| Compound | Symmetry | Case | expt. | Method | Remark | Result |
|---|---|---|---|---|---|---|
| Mn2PtNi9 | Cmmm | - | - | SevenNet-0 (machine-learned potential) | - | atomic volume 11.5 A^3/atom |
| Ni2AlAs | Pmn21 | (100) face, t_film = 3.5 Å | - | DFT-PBE | - | near-Fermi-level density of states (DOS, window half-width ≈ 0.2 eV) 0.588 states/eV per atom |
| Ba2ScTaO6 | P4/mmm | neutral barium vacancy, 30-atom simulation cell | undoped Ba2ScTaO6 (Fm-3m): band gap = 4.66 eV (powder, diffuse reflectance) | DFT (r2SCAN) | - | theoretical maximum gap around the Fermi energy 1.651 eV; theoretical occupied-unoccupied gap 0.000 eV |
| SnCd2Te3 | I4/mmm | (100) face, t_film = 4.4 Å | - | DFT-PBE | - | γ_surf 0.14 J/m2 |
| Be24HfMn | C2/m | - | - | DFT-PBE | - | enthalpy of formation -0.09 eV/atom |
| corundum-type In2O3 | R-3c | (10-11) face, t_film = 6.9 Å | In2O3 (Ia-3): ionisation energy = 8.15 eV | DFT-PBEsol | - | ionization potential (IP) 8.03 eV |
| RuIr | P-6m2 | (11-20) face, t_film = 8.2 Å | - | DFT-PBEsol | doubtful: it includes the strain energy of another functional's geometry | γ_surf 3.79 J/m2 |
| Sn2GeTe4Se2 | - | free-standing 2D crystal | - | DFT-PBEsol | - | theoretical band gap 0.00 eV |
| NiPb3P4 | I-42m | (100) surface, 5.9 Å film | - | DFT-PBE | - | theoretical band gap 0.00 eV |
| Sb4S3Te3 | - | neutral sulfur vacancy (3-fold site) in a sheet, 20-atom simulation cell | - | PBE+D3(BJ) | - | E_vac − E_CBM 4.50 eV |
| InGaSe2 | P-3m1 | free-standing 2D crystal, 2-layer | - | HSE06@PBE | - | E_vac − E_CBM 4.13 eV |
| Hf3TaTi4Si8 | Pm | neutral Ti vacancy (site 3 of 4), 32-atom cell | - | LAK | - | near-Fermi-level density of states (DOS, window half-width ≈ 0.4 eV) 0.356 states/eV per atom |